SevenNet-l3i5 (machine-learned potential) gives reidite (ZrSiO$_{4}$) a formation energy from the elements of -3.02 eV/atom. In experiments on ZrSiO4 (zircon, I41/amd), the formation enthalpy is -3.5125 eV/atom.

HSE06 gives AgIrS2 [P-3m1] a cell volume per atom of 17.6 Å³/atom.

HSE06 gives Cd$_{2}$TaN$_{3}$ [C2/m] (+1.6% axial strain in the [100] direction) (remark: doubtful) an effective mass of electrons of 0.76 m_e.

PBEsol predicts that Pb$_{3}$SnS$_{4}$ [C2/c] (remark: doubtful: it includes the strain energy of another functional's geometry) has a formation energy from the elements of -0.60 eV/atom.

MS0 gives Sr3Al2O6 [I4/mmm] (+2.4% biaxial strain in the (100) plane, other dimensions held) a directional harmonic mean hole mass ⟨1/m$_{h}$*⟩⁻¹ of 1.121 m_e.

r2SCAN gives Pt3AuSn8 [R-3] (at 1.5 GPa) a unit-cell edge length a of 9.286 Å, a c-axis length of 11.35 Å, a calculated density of 10.18 g/cm³, a mean NN distance of 2.683 Å, a distance from platinum to the closest atom in its first coordination shell of 2.664 Å and a maximum first-shell bond length around platinum of 2.712 Å.

PBEsol predicts that MgScNO [Pbcm] (pressure: 3 GPa) has a cell volume per atom of 12.0 Å³/atom.

r2SCAN+D3(BJ) predicts that AlGaPbBr6 [R3] has a calculated band gap E$_{g}$ of 3.11 eV.

r2SCAN gives MoRh$_{3}$Pt$_{4}$ [I4/mmm] an electronic DOS in a window of about ±0.2 eV centered on the Fermi energy of 1.213 states/eV per atom.

PBEsol predicts that FeRh$_{4}$Zn$_{2}$Sn [P4/mmm] has a K$_{0}$ of 206 GPa.

HSE06+D3 predicts that C$_{18}$H$_{14}$O$_{2}$Se$_{2}$ [P$\bar{1}$] ((001)-plane biaxial strain: -1.5%) has a calculated band gap E$_{g}$ of 1.32 eV.

MACE-MPA-0 (machine-learned potential) predicts that Co$_{13}$Fe$_{3}$ [Amm2] has a formation energy from the elements of 0.02 eV/atom.

MACE-MPA-0 (machine-learned potential) gives Zn$_{2}$GaMg [Pmma] (+2% axial strain in the [001] direction) a strain energy of 0.988 meV atom⁻¹ and a tension-positive uniaxial stress of 0.923 GPa.

PBEsol predicts that CdNiO2 [Pmmm] has a net spin moment of 0.00 μ_B/atom.

WC gives Cu$_{7}$Fe [Fm$\bar{3}$m] (remark: not the ground state) a net spin moment of 0.31 μ_B/atom.

PET-OMat-S+D3(BJ) (machine-learned potential) predicts that AlSc$_{6}$InN$_{8}$ [C2/m] has a formation energy from the elements of -1.70 eV/atom.

r2SCAN predicts that Nb$_{5}$Pb [Cmmm] has a maximum first-shell bond length around lead of 3.498 Å.

PBEsol gives cubic ZrAl$_{3}$ a Poisson's ratio (Hill) of 0.232, a v$_{L}$ (polycrystal) of 6.946 km s⁻¹, a polycrystalline transverse sound velocity of 4.102 km s⁻¹ and a Debye characteristic temperature from elastic data of 527.4 K. Experiment gives ZrAl3 (I4/mmm) a Poisson's ratio of 0.19 (single crystal) and a Debye temperature of 575 K (from elastic constants, from measured room-temperature elastic constants).

HSE06 predicts that cubic KCdF$_{3}$ has a calculated band gap E$_{g}$ of 5.07 eV.

AM05 gives TiNb$_{5}$Al$_{2}$ [P$\bar{4}$m2] a cell volume per atom of 17.0 Å³/atom.

r2SCAN+rVV10 predicts that In5GaSe6 [Cm] has a calculated band gap E$_{g}$ of 0.88 eV.

LDA gives Cs$_{2}$NiF$_{5}$ [P4/mmm] (remark: doubtful: it includes the strain energy of another functional's geometry) a formation energy from the elements of -2.62 eV/atom.

HSE06 predicts that Li$_{2}$HgSiS$_{3}$Se [Cm] has a calculated minimum vertical band gap of 2.892 eV.

SevenNet-l3i5 (machine-learned potential) gives TaPt$_{2}$Pd [Pmmn] ((001)-plane biaxial strain: +1.6%) a strain energy of 7.144 meV atom⁻¹ and an avg. in-plane stress (+ = tension) of 4.396 GPa.

r2SCAN predicts that FePt$_{2}$Co$_{6}$ [C2/m] has an avg. NN distance at the Co site (12 neighbors) of 2.568 Å.

PBEsol predicts that HfCo4Ge3 [I4/mmm] has a cell volume per atom of 12.5 Å³/atom.

r2SCAN+rVV10 gives NiVO$_{4}$ [C2/m] (remark: doubtful: it includes the strain energy of another functional's geometry) a formation energy from the elements of -1.89 eV/atom.

TM predicts that CdSiS [P3m1] has a calculated band gap E$_{g}$ of 0.42 eV.

PBEsol gives CrRuCo$_{4}$Al$_{2}$ [R$\bar{3}$m] a formation energy from the elements of -0.17 eV/atom.

PBEsol predicts that Ti$_{3}$RuCoCu [I4/mmm] has an electronic DOS in a window of about ±0.4 eV centered on the Fermi energy of 0.933 states/eV per atom, a DOS spin polarization near E$_{F}$ of 9.64 % and a largest on-site spin moment of 0.578 μ_B.

r2SCAN gives Sr3MoO6 [P21/c] (+2% biaxial strain in the (100) plane) a strain energy of 5.766 meV atom⁻¹ and an avg. in-plane stress (+ = tension) of 3.373 GPa.

r2SCAN+D3(BJ) gives HgTcF6 [C2/m] (+1.12% shear strain between [001] and [010]) a strain energy of 0.022 meV atom⁻¹ and a σ$_{shear}$ of -0.042 GPa.